crystal, space group, system, method, remark, result, measured
Sr2BiNbO6, I4/m, -, HSE06@PBE, -, calculated E_g^dir 3.485 eV, -
Hg4STe3, Pmm2, -, PBEsol, without LO-TO splitting, highest phonon wavenumber at q = 0 (without LO–TO splitting) 231 1/cm, -
MoSeTe, P-6m2, (0001)-plane biaxial strain: -2%, LDA, -, ΔE vs. the undeformed cell 11.90 meV atom⁻¹; mean biaxial stress (tension positive) -4.382 GPa, -
Ga2TeSe, R3m, (0001)-plane biaxial strain: +2%, GW (G0W0 from PBE), "doubtful: the step to a band edge, which was taken from another method's bands, may not hold here", calculated VBM–CBM gap 0.00 eV, "GaTe0.5Se0.5 (alloy, monoclinic, C2/m): band gap 1.8 eV (nanostructure, photoluminescence)"
TiSi5N8, I-4, at 9 gigapascals, LDA, -, volumetric strain -3.401 %, -
Cu4In3Sn, Pmm2, -, PBE, -, unit-cell parameter a 3.557 Å; cell length b 4.151 Å; lattice parameter c 9.960 Å; density ρ 8.101 g cm⁻³; ⟨d_NN⟩ 2.658 Å; shortest Sn nearest-neighbour distance 2.767 Å, -
Ag2FeGeTe4, I-42m, -, PBEsol, not the ground state, unit-cell parameter a 7.754 Å; lattice parameter c 6.303 Å; density ρ 7.488 g cm⁻³; ⟨d_NN⟩ 2.713 Å, -
Zr4Hf4CN7, Amm2, at 5 gigapascals, SevenNet-l3i5 (machine-learned potential), -, average volume per atom 11.8 Å3/atom, -
TlGaS2, P-6m2, -, HSE03, -, calculated E_g^dir 0.860 eV, "TlGaS2 (monoclinic, C2/c): smallest direct gap 2.62 eV (single crystal, low temperature, exciton peak plus estimated exciton binding energy, exciton absorption)"
ZrSnO4, Cmmm, -, rigid-ion Morse (force field), -, minimum optical phonon frequency ω_min at the Γ point (imaginary modes negative) 157.7 1/cm, -
Mn2CoNi, P4/mmm, -, PBEsol, -, E_form 0.04 eV atom⁻¹, -
SeI2, P4_2/mnm, -, r2SCAN+D3(BJ), -, unit-cell parameter a 8.047 Å; lattice parameter c 3.889 Å; density ρ 4.388 g cm⁻³; ⟨d_NN⟩ 2.803 Å, -
Bi4S3Te3, R3m, -, optB88-vdW, -, calculated E_g^dir 0.301 eV, "Bi2Te1.5S1.5 (alloy, R-3m): band gap 0.2 eV (ARPES at 10-80 K)"
rhombohedral BiFeO3, -, (0001)-plane biaxial strain: +1%, PBEsol, -, calculated VBM–CBM gap 0.98 eV, -
LiNbO2, P63/mmc, -, PET-OMat-S (machine-learned potential), -, average volume per atom 9.9 Å3/atom, volume 9.66 Å³/atom (diffraction)
Ga2TeS, P4/mmm, at 4 gigapascals, PBEsol, -, "near-Fermi-level density of states (DOS, window half-width ≈ 0.2 eV) 0.299 states/eV per atom; Fermi velocity averaged over the Fermi surface 9.822 10⁵ m/s", -
W4GeSi7, Amm2, at 4 gigapascals, LAK, -, calculated VBM–CBM gap 0.00 eV, -
Sr3HfTi2O9, P4/mmm, +6.75% shear strain between [100] and [001], PBE, doubtful: the cell may not be fully relaxed, ΔE vs. the undeformed cell 17.64 meV atom⁻¹, -
L10 PtZn, -, +2% biaxial (001) strain at constant perpendicular cell length, LDA, -, "near-Fermi-level density of states (DOS, window half-width ≈ 0.2 eV) 0.211 states/eV per atom; Fermi velocity averaged over the Fermi surface 11.00 10⁵ m/s; ΔE vs. the undeformed cell 12.66 meV atom⁻¹", -
Y2GaAlO6, P-6m2, -, RPBE, -, reciprocal of the direction-averaged inverse hole effective mass 1.204 mₑ, -
Fe2PtCo, I4/mmm, -, EAM (force field), -, shear modulus (VRH average) 42.96 GPa; Hill-averaged Young's modulus 119.2 GPa; elastic constant C11 192.4 GPa; elastic constant C12 165.4 GPa; elastic constant C13 167.0 GPa; elastic constant C33 199.6 GPa, -
LaRh3B, Pm-3m, -, revPBE, -, calculated VBM–CBM gap 0.00 eV, "band gap 0 eV (a metal, no gap)"
rutile TiO2, -, -, HSE03, -, calculated E_g^dir 2.969 eV, smallest direct gap 3.2 eV (rutile)
tetragonal SrSnO3, -, -, HSE06@PBE, -, calculated VBM–CBM gap 3.39 eV, SrSnO3 (Pnma): band gap 3.93 eV